First-principles data

trigonal Zr<sub>6</sub>CO<sub>8</sub>Se<sub>2</sub> in P-3m1
functional: HSE06
calculated direct gap E<sub>g</sub>^dir: 1.54 eV
calculated band gap in the presence of spin-orbit coupling: 1.21 eV

Li2Sc3Cr3O6(CO3)4 in P-1
functional: HSE06
calculated direct gap E<sub>g</sub>^dir: 4.56 eV

Sr2NbMoO6 in I4/m
functional: HSE06
calculated direct gap E<sub>g</sub>^dir: 1.78 eV

cubic Sr<sub>3</sub>HfO<sub>5</sub> in Fm-3m
functional: r2SCAN
calculated direct gap E<sub>g</sub>^dir: 2.27 eV

triclinic C<sub>14</sub>H<sub>6</sub>N<sub>6</sub>Se in P-1
functional: HSE06
calculated direct gap E<sub>g</sub>^dir: 1.18 eV

ramsdellite MnO2 in Pnma
functional: r²SCAN+U
calculated direct gap E<sub>g</sub>^dir: 1.85 eV
measured: MnO2 (P42/mnm): band gap 0.26 eV (powder)

RbLi(NO3)2 in P212121, no. 19
functional: r2SCAN
calculated direct gap E<sub>g</sub>^dir: 4.00 eV

monoclinic NiPd<sub>2</sub>F<sub>6</sub> in P2<sub>1</sub>
functional: r²SCAN+U
calculated direct gap E<sub>g</sub>^dir: 1.81 eV

tetragonal Cs<sub>5</sub>Se<sub>2</sub>I in I4/mcm
functional: HSE06
calculated direct gap E<sub>g</sub>^dir: 2.33 eV

hexagonal LiCa<sub>2</sub>Mn<sub>2</sub>P<sub>3</sub> in P6<sub>3</sub>/mmc
functional: HSE06
calculated direct gap E<sub>g</sub>^dir: 1.70 eV

monoclinic FeHfNS<sub>2</sub> in C2/m
functional: r²SCAN+rVV10
calculated direct gap E<sub>g</sub>^dir: 0.58 eV

Sr3La2Sb4 in P21
functional: r2SCAN
calculated direct gap E<sub>g</sub>^dir: 0.54 eV

Ag2MnCl5 in P1
functional: HSE06
calculated direct gap E<sub>g</sub>^dir: 1.84 eV
crystal density: 3.24 g/cm³
energy above the lowest-energy combination of other phases: 25 meV atom⁻¹

La2VO5 in P21/c
functional: r²SCAN+U
calculated direct gap E<sub>g</sub>^dir: 1.39 eV

LaMg2MnGaP4 in Cm
functional: r²SCAN+rVV10
calculated direct gap E<sub>g</sub>^dir: 0.63 eV

Li2GeS3 in Cmc21
functional: HSE06
calculated direct gap E<sub>g</sub>^dir: 3.76 eV

monoclinic HgNbSe<sub>3</sub> in C2
functional: r²SCAN+rVV10
calculated direct gap E<sub>g</sub>^dir: 0.30 eV

monoclinic BNO<sub>4</sub> in P2<sub>1</sub>
functional: HSE06
calculated direct gap E<sub>g</sub>^dir: 4.19 eV

tetragonal ZrSeF<sub>2</sub> in I4/mmm
functional: r²SCAN+rVV10
calculated direct gap E<sub>g</sub>^dir: 2.70 eV

monoclinic Si<sub>2</sub>CO<sub>2</sub> in P2<sub>1</sub>
functional: r²SCAN+rVV10
calculated direct gap E<sub>g</sub>^dir: 3.55 eV

monoclinic Ni<sub>2</sub>Ir<sub>2</sub>S<sub>5</sub> in P2/c
functional: r²SCAN+rVV10
calculated direct gap E<sub>g</sub>^dir: 0.58 eV

orthorhombic Ca<sub>2</sub>PdZrO<sub>6</sub> in Pmma
functional: r2SCAN
calculated direct gap E<sub>g</sub>^dir: 1.17 eV

orthorhombic CsCr<sub>2</sub>F<sub>6</sub> in Imma
functional: HSE06
calculated direct gap E<sub>g</sub>^dir: 0.36 eV

monoclinic Mg<sub>3</sub>Mn<sub>2</sub>N<sub>4</sub> in C2/m
functional: HSE06
calculated direct gap E<sub>g</sub>^dir: 2.67 eV
crystal density: 4.08 g/cm³